Compound & Symmetry & Functional & Remark & Theoretical band gap [eV] & experimental value \\
\hline
CsCeHgBr6 & P312 & r2SCAN+rVV10 & - & 0.79 & - \\
orthorhombic Nd3SbO7 & Cmcm, No. 63 & HSE06 & 4f levels left out & 4.63 & - \\
Cu2O(SO4) & Pnnm & r2SCAN+U & - & 1.40 & - \\
Na3CePu3S8 & R-3m & HSE06 & - & 1.32 & - \\
monoclinic BaSb2O4 & C2/m, No. 12 & HSE06 & - & 4.07 & - \\
monoclinic K3Lu(PO4)2 & P21/m, No. 11 & HSE06 & - & 7.06 & - \\
orthorhombic Cd2ZnSe2S & Cmc21, No. 36 & HSE06 & - & 2.03 & - \\
cubic CrRh3Se4 & P-43m, No. 215 & HSE06 & - & 0.00 & - \\
triclinic C13H14O3 & P-1, No. 2 & HSE06 & - & 4.13 & - \\
rhombohedral CsK2Ag3P2 & R-3m, No. 166 & HSE06 & - & 1.61 & - \\
half-Heusler LaPdBi & - & HSE06 & - & 0.48 & band gap 0.05 eV (polycrystal, Arrhenius slope of high-temperature resistivity) \\
tetragonal ordered Ba0.5Ca0.5S & P4/nmm, No. 129 & HSE06 & - & 3.04 & - \\
tetragonal Rb4TlCl5 & I4/m, No. 87 & HSE06 & - & 5.08 & - \\
RbAgZrBr6 & P-31c & HSE06 & - & 3.16 & - \\
LiTlIn2I4 & P2/m & r2SCAN+rVV10 & - & 1.31 & - \\
V2AuAl & I4/mmm & r2SCAN & - & 0.00 & - \\